formula, space group, case, method, result, measured
F6GeSr, Fm-3m, (111)-plane biaxial strain: -1.2%, DFT-r2SCAN, unit-cell parameter a 8.397 Å; theoretical density 3.078 g/cc; average nearest-neighbor distance ⟨dNN⟩ 1.873 Å; minimum first-shell distance around F 1.798 Å; longest F–neighbour distance in the first coordination sphere 1.798 Å; (111) out-of-plane strain 1.875 %, -
Ni2Pt7, P-31m, pressurized to 2.5 GPa, DFT-r2SCAN, unit-cell parameter a 4.750 Å; c 6.638 Å; theoretical density 18.99 g/cc; average nearest-neighbor distance ⟨dNN⟩ 2.654 Å; minimum first-shell distance around Pt 2.652 Å; longest Pt–neighbour distance in the first coordination sphere 2.860 Å, -
CoPtTiW, Pmmm, -, DFT-r2SCAN, unit-cell parameter a 3.672 Å; b-axis length 3.860 Å; c 3.948 Å; theoretical density 14.41 g/cc; average nearest-neighbor distance ⟨dNN⟩ 2.664 Å; Pt–neighbour distance averaged over the 12 closest atoms 2.707 Å, -
Cd2SSe, I41/amd, -, DFT-r2SCAN, unit-cell parameter a 5.576 Å; c 11.13 Å; theoretical density 6.446 g/cc; average nearest-neighbor distance ⟨dNN⟩ 2.724 Å; minimum first-shell distance around Cd 2.702 Å; longest Cd–neighbour distance in the first coordination sphere 2.863 Å, -
AlCuS2, Pm, pressurized to 0.5 GPa, rVV10, unit-cell parameter a 3.818 Å; b-axis length 3.818 Å; c 5.145 Å; theoretical density 3.424 g/cc; average nearest-neighbor distance ⟨dNN⟩ 2.359 Å; mean distance d_avg of the 4 nearest atoms from the S site 2.359 Å, "AlCuS2 (chalcopyrite, I-42d) at ambient pressure: density = 3.47 g/cm³"
ScAlGe, P21/m, -, DFT-r2SCAN, unit-cell parameter a 3.917 Å; b-axis length 5.521 Å; c 5.331 Å; theoretical density 4.476 g/cc; average nearest-neighbor distance ⟨dNN⟩ 2.692 Å; Sc–neighbour distance averaged over the 9 closest atoms 2.931 Å, -
Cu2MgSe4Sn, P-42m, -, DFT-r2SCAN, unit-cell parameter a 5.795 Å; c 5.715 Å; theoretical density 5.070 g/cc; average nearest-neighbor distance ⟨dNN⟩ 2.461 Å, "Cu2MgSe4Sn (tetragonal, I-42m): density = 5.197 g/cm³ (polycrystal, calculated from X-ray cell)"
cristobalite-type NOP, I2_12_12_1, (010)-plane biaxial strain: -1%, DFT-r2SCAN, unit-cell parameter a 4.396 Å; b-axis length 4.772 Å; c 6.945 Å; theoretical density 2.780 g/cc; average nearest-neighbor distance ⟨dNN⟩ 1.568 Å; minimum first-shell distance around N 1.558 Å, -
SrZnP, C2/m, -, DFT-HSE06, unit-cell parameter a 10.29 Å; b-axis length 4.250 Å; c 6.651 Å; theoretical density 4.269 g/cc; average nearest-neighbor distance ⟨dNN⟩ 2.691 Å; conventional unit cell angle β 100.3 degrees, -
Pt3V2, I4/mmm, -, DFT-PBEsol, unit-cell parameter a 2.694 Å; c 19.30 Å; theoretical density 16.29 g/cc; average nearest-neighbor distance ⟨dNN⟩ 2.645 Å, -
PtS2Se2Sn, C2, -, DFT-PBEsol, unit-cell parameter a 8.354 Å; b-axis length 8.077 Å; c 4.944 Å; theoretical density 6.259 g/cc; average nearest-neighbor distance ⟨dNN⟩ 2.354 Å; conventional unit cell angle β 121.5 degrees, -
InAl2NAs2, Cm, -, DFT-r2SCAN, unit-cell parameter a 12.69 Å; b-axis length 3.744 Å; c 5.322 Å; theoretical density 4.761 g/cc; average nearest-neighbor distance ⟨dNN⟩ 2.155 Å; conventional unit cell angle β 113.4 degrees, -
TaMo3, P2/m, -, DFT-r2SCAN, unit-cell parameter a 2.779 Å; b-axis length 4.485 Å; c 5.266 Å; theoretical density 12.05 g/cc; average nearest-neighbor distance ⟨dNN⟩ 2.743 Å; conventional unit cell angle β 100.2 degrees, -
D022 Pd3Ta, I4/mmm, (001)-plane biaxial strain: -1.5%, DFT-r2SCAN, unit-cell parameter a 3.837 Å; c 8.129 Å; theoretical density 13.88 g/cc; average nearest-neighbor distance ⟨dNN⟩ 2.713 Å; minimum first-shell distance around Pd 2.713 Å; longest Pd–neighbour distance in the first coordination sphere 2.795 Å, "unstrained Pd3Ta (D022, I4/mmm): a = 3.88, c = 7.978 Å"
AsCu3S4, Pmn2_1, (100)-plane biaxial strain: -0.5%, DFT-r2SCAN, unit-cell parameter a 7.404 Å; b-axis length 6.375 Å; c 6.096 Å; theoretical density 4.545 g/cc; average nearest-neighbor distance ⟨dNN⟩ 2.252 Å; minimum first-shell distance around S 2.233 Å, "AsCu3S4 (Pmn21): a = 7.426, b = 6.452, c = 6.163 Å (diffraction, on the paper's own axes); unstrained AsCu3S4 (enargite, Pmn21): density = 4.5 g/cm³"
Zr3Ti3Ge2Si, P-62m, -, DFT-r2SCAN, unit-cell parameter a 7.044 Å; c 3.759 Å; theoretical density 6.071 g/cc; average nearest-neighbor distance ⟨dNN⟩ 2.681 Å; Ti–neighbour distance averaged over the 12 closest atoms 2.927 Å, -
Bi2Se2SnTe2, R3m, (0001)-plane biaxial strain: +0.8%, rVV10, unit-cell parameter a 4.418 Å; c 40.78 Å; theoretical density 6.864 g/cc; average nearest-neighbor distance ⟨dNN⟩ 3.018 Å; minimum first-shell distance around Bi 2.937 Å; longest Bi–neighbour distance in the first coordination sphere 3.265 Å, -
AsS2Sc3, P-3m1, -, DFT-r2SCAN, unit-cell parameter a 3.753 Å; c 9.160 Å; theoretical density 4.071 g/cc; average nearest-neighbor distance ⟨dNN⟩ 2.642 Å, -
CuPd3, Pm-3m, -, DFT-r2SCAN, unit-cell parameter a 3.838 Å; theoretical density 11.24 g/cc; average nearest-neighbor distance ⟨dNN⟩ 2.714 Å; Pd–neighbour distance averaged over the 12 closest atoms 2.714 Å, -
Cu4FeS4, I-42m, +2% strain applied along the [001] axis, DFT-r2SCAN, unit-cell parameter a 5.295 Å; c 10.74 Å; theoretical density 4.834 g/cc; average nearest-neighbor distance ⟨dNN⟩ 2.295 Å; minimum first-shell distance around S 2.289 Å; longest S–neighbour distance in the first coordination sphere 2.306 Å, -
CuKNa4O2Se, P4/mmm, -, DFT-r2SCAN, unit-cell parameter a 4.623 Å; c 8.712 Å; theoretical density 2.726 g/cc; average nearest-neighbor distance ⟨dNN⟩ 2.275 Å; minimum first-shell distance around Cu 1.781 Å; longest Cu–neighbour distance in the first coordination sphere 1.781 Å, -
orthorhombic B2Ru, -, (010)-plane biaxial strain: -0.5%, DFT-r2SCAN, unit-cell parameter a 2.853 Å; b-axis length 4.657 Å; c 4.018 Å; theoretical density 7.632 g/cc; average nearest-neighbor distance ⟨dNN⟩ 1.932 Å; minimum first-shell distance around Ru 2.151 Å, "B2Ru (Pmmn): a = 2.865 Å (neutron powder diffraction, on the paper's own axes); unstrained B2Ru (Pmmn): density = 7.567 g/cm³ (X-ray)"
chalcopyrite MgN2Si, -, +1.5% strain applied along the [110] axis, DFT-r2SCAN, unit-cell parameter a 4.627 Å; c 7.906 Å; theoretical density 3.155 g/cc; average nearest-neighbor distance ⟨dNN⟩ 1.836 Å; minimum first-shell distance around Si 1.750 Å; longest Si–neighbour distance in the first coordination sphere 1.752 Å, "unstrained MgN2Si (Pna21): density = 3140 kg/m³ (ceramic, 300 K)"
MoNbPd, P4/nmm, (001)-plane biaxial strain: -2%, DFT-r2SCAN, unit-cell parameter a 3.175 Å; c 9.481 Å; theoretical density 10.26 g/cc; average nearest-neighbor distance ⟨dNN⟩ 2.683 Å; minimum first-shell distance around Pd 2.674 Å; longest Pd–neighbour distance in the first coordination sphere 3.175 Å, -
S4TaTl3, I-43m, -, DFT-r2SCAN, unit-cell parameter a 7.747 Å; theoretical density 6.589 g/cc; average nearest-neighbor distance ⟨dNN⟩ 2.610 Å, a = 7.67 Å (diffraction)
AlB2P3, P3m1, pressurized to 2.5 GPa, DFT-PBEsol, unit-cell parameter a 3.333 Å; c 17.30 Å; theoretical density 2.822 g/cc; average nearest-neighbor distance ⟨dNN⟩ 2.019 Å; minimum first-shell distance around B 1.955 Å; longest B–neighbour distance in the first coordination sphere 2.025 Å, -
ordered Ba0.5Ca0.5AuAs0.75P0.25, Cm, pressurized to 3 GPa, DFT-r2SCAN, unit-cell parameter a 18.24 Å; b-axis length 4.415 Å; c 7.651 Å; theoretical density 8.303 g/cc; average nearest-neighbor distance ⟨dNN⟩ 2.763 Å; minimum first-shell distance around Ca 3.047 Å, -
Ba3HfO9TiZr, P3m1, -, DFT-HSE06, unit-cell parameter a 5.813 Å; c 7.126 Å; theoretical density 6.955 g/cc; average nearest-neighbor distance ⟨dNN⟩ 2.197 Å; minimum first-shell distance around Ti 1.983 Å; longest Ti–neighbour distance in the first coordination sphere 1.987 Å, -
C2N2, Pbca, pressurized to 2 GPa, HSE06+D3, unit-cell parameter a 5.742 Å; b-axis length 6.811 Å; c 5.931 Å; theoretical density 1.490 g/cc; average nearest-neighbor distance ⟨dNN⟩ 1.152 Å; minimum first-shell distance around C 1.152 Å, -
antiperovskite Ca3OSn, Pm-3m, -, DFT-HSE06, unit-cell parameter a 4.828 Å; theoretical density 3.763 g/cc; average nearest-neighbor distance ⟨dNN⟩ 2.614 Å; minimum first-shell distance around Sn 3.414 Å; longest Sn–neighbour distance in the first coordination sphere 3.414 Å, "a = 4.827 Å (single crystal, 295 K, single-crystal X-ray diffraction)"
GeMgO6Sc2, P-3m1, (0001)-plane biaxial strain: -1.6%, DFT-r2SCAN, unit-cell parameter a 3.159 Å; c 13.76 Å; theoretical density 3.950 g/cc; average nearest-neighbor distance ⟨dNN⟩ 1.961 Å; minimum first-shell distance around O 1.888 Å; longest O–neighbour distance in the first coordination sphere 2.013 Å, -
BaSe3, Cmcm, -, DFT-r2SCAN, unit-cell parameter a 8.446 Å; b-axis length 10.80 Å; c 6.009 Å; theoretical density 4.535 g/cc; average nearest-neighbor distance ⟨dNN⟩ 2.596 Å, "BaSe3 (BaS3 type, P-421m): density = 5.52 g/cm³ (X-ray powder diffraction)"